Measurements on C12H4I4O2S4 (P-1) find a = 7.1, b = 7.729, c = 9.751 Å (single crystal, 300 K, synchrotron single-crystal X-ray diffraction, on the paper's own axes). r2SCAN+D3(BJ) predicts that C12H4I4O2S4 [P-1] (at 3 GPa) has a unit-cell parameter a of 6.593 Å, a lattice constant b of 7.047 Å, a c-axis length of 9.442 Å, a density ρ of 3.548 g/cc, an avg. NN distance r_NN of 1.423 Å and a distance from sulfur to the closest atom in its first coordination shell of 1.712 Å. In the lab, Sr2PbO4 (orthorhombic Pbam) shows a band gap of 1.75 eV (powder, 300 K, UV-Vis diffuse reflectance). BEEF-vdW gives strontium orthoplumbate [I4/mmm] a calculated band gap of 1.18 eV. LDA+U gives NiSmSi [I4_1md] a net spin moment of 1.77 μ_B/atom. MACE-MPA-0 (machine-learned potential) gives CuZrSiP [P4/nmm] a ΔH_f of -0.73 eV per atom. r²SCAN gives CuGeF4 [C2/c] (pressurized to 9 GPa) a unit-cell parameter a of 6.655 Å, a lattice constant b of 10.72 Å, a c-axis length of 4.875 Å, a density ρ of 5.040 g/cc, an avg. NN distance r_NN of 1.935 Å and a distance from fluorine to the closest atom in its first coordination shell of 1.845 Å. r²SCAN predicts that Fe3OsTa4 [P4/mmm] has a density of states N(E) averaged over approximately E_F ± 0.2 eV of 0.559 states/eV per atom, a spin polarisation in the vicinity of the Fermi level of 54.17 %, a G_H of 89.02 GPa, a VRH Young's modulus of 236.9 GPa, an elastic stiffness c11 of 352.5 GPa and an elastic stiffness c12 of 169.4 GPa. r²SCAN predicts that GaIn6Sb7 [R3] has a volume per atom of 34.2 A^3/atom. DFT-LDA predicts that PtNi3Ge2 [P3m1] (remark: doubtful: it includes the strain energy of another functional's geometry) has a ΔH_f of -0.33 eV per atom.